Simulation summary

Y2RuIn3 [P6_3/mmc] by r²SCAN => unscreened intraband plasma energy 2.11 eV, lowest principal unscreened plasma frequency 1.98 eV, lowest plasmon frequency 13.04 eV, solar-weighted absorptance of an optically thick sample 46 %, light transmittance τv of a 10 nm layer 24 %, width of the hyperbolic region 0.00 eV
C16H22Cl2N2O6PdS2 [P-1] by r²SCAN+rVV10 shifted to the HSE06 gap => static refractive index n(0) 1.75, high-frequency dielectric constant 3.05, index of refraction n for 589 nm light 1.79, long-wavelength refractive-index anisotropy 0.241, birefringence at 589 nm 0.264, Abbe coefficient 25
RbLaPtO3 [C2/m] by r²SCAN => E_coh with spin-orbit coupling 5.18 eV per atom
MnPd3Ga2 [P4/mmm] by r²SCAN => 3d-projected local density of states at the Fermi level per eV per manganese atom 0.21, 4d-projected local density of states at the Fermi level per eV per palladium atom 0.25, 4s-projected local density of states at the Fermi level per eV per gallium atom 0.094, 4p-projected local density of states at the Fermi level per eV per gallium atom 0.28
C18H14N4 [P-1] by r²SCAN+rVV10 => electron DOS effective mass 7.2 m_0, effective density of states in the conduction band at 300 K 4.9e+20 per cm³, energy separation to the next conduction band 0.02 eV, hole effective mass 2.2 m_0, hole DOS effective mass 2.8 m_0, NV (300 K) 1.2e+20 per cm³
KAlF4 [P2_1/m] by r²SCAN => atomic volume 13.6 Å^3/atom; vs measured: volume = 13.58 Å³/atom (diffraction)
C12H17Cl2N2O3Re [P1] by r²SCAN+rVV10 => energy offset between the first and second valence bands 0.01 eV
Cs2Be3Se4 [Ibam] by r²SCAN shifted to the HSE06 gap => na(589 nm) 2.25, refractive index at 589 nm for light polarized along b 2.25, refractive index at 589 nm for light polarized along c 2.20
Fe2AuAl [P4mm] by r²SCAN => L* 78, CIE a* -1, b* coordinate in CIELAB colour space 3, chroma C* 3
RbMn2PuI8 [P-3] by r²SCAN+U => atomic volume 44.6 Å^3/atom
Y4AgTe2Se [P2/m] by r²SCAN+rVV10 => per-atom electron population of the occupied Te(5p) states 4.5, Te 5p-band center vs. EF (occupied states) -4.16 eV, per-atom electron population of the occupied Se(4p) states 4.6, Se 4p-band center vs. EF (occupied states) -4.87 eV
Sc4MgHf2 [R-3m] by r²SCAN => average atomic basin volume of scandium from Bader analysis 20.6 Å³, average atomic basin volume of magnesium from Bader analysis 22.2 Å³, average atomic basin volume of hafnium from Bader analysis 27.0 Å³
Mg3BN3 [P4/mmm] by r²SCAN shifted to the HSE06 gap => real part of the refractive index at 589 nm with the electric field perpendicular to c 2.08, refractive index at 589 nm for light polarized along c 2.40
BaPd4In2Sn [R-3m] by r²SCAN => intensity reflection coefficient at 450 nm 43 %, intensity reflection coefficient at 550 nm 50 %, intensity reflection coefficient at 633 nm 63 %, intensity reflection coefficient at 650 nm 66 %
La8Ge3AsTe4 [R-3m] by r²SCAN+rVV10 => C11 106 GPa, C12 31.2 GPa, C13 43.6 GPa, C33 91.3 GPa, C44 49.2 GPa, C14 -19.2 GPa
Ag3PbF7 [Cm] by r²SCAN => formation enthalpy -1.62 eV per atom